Crystal  Space group  Case  Method  Computed band gap [eV]  expt.
ordered Hf₀.₅Ti₀.₅SeTe  Pm, No. 6  +1.5% biaxial strain in the (100) plane, other dimensions held  OFR2  0.0  -
ordered Mg₀.₂₅Zn₀.₇₅O  R3m, No. 160  -  PBEsol+U  1.8  Mg0.25Zn0.75O (alloy, wurtzite, P63mc): band gap = 3.8 eV (film, 300 K, optical absorption)
RbLaO₂  R-3m, No. 166  -  HSE06  4.8  -
orthorhombic germanium monosulfide  -  +1.6% uniaxial strain along [001]  r²SCAN+rVV10  1.3  unstrained GeS (orthorhombic layered, Pnma): band gap = 1.69 eV (80 K, optical absorption)
ordered CaSe₀.₂₅Te₀.₇₅  R3m, No. 160  -  HSE06  3.5  -
B6PAs3Sb2  P3m1  -  HSE06  1.1  -
Y₂ZrAs₃  I4/mmm, No. 139  -  HSE06  0.0  -
HfSnPt2Se8  P2/m  -  rMS-RPBEl  0.5  -
BaVSbO₆  P312, No. 149  -  B3PW91  3.4  -
Cs₂TlVSe₄  I-42m, No. 121  -  DD-r²SCANH  3.1  -
ordered ZnSe₀.₂₅Te₀.₇₅  R3m, No. 160  -  r²SCAN+rVV10  1.1  -
ordered Ge₀.₅Si₀.₅O₂  Cmmm, No. 65  +0.8% biaxial strain in the (010) plane  MN12-SX  5.0  -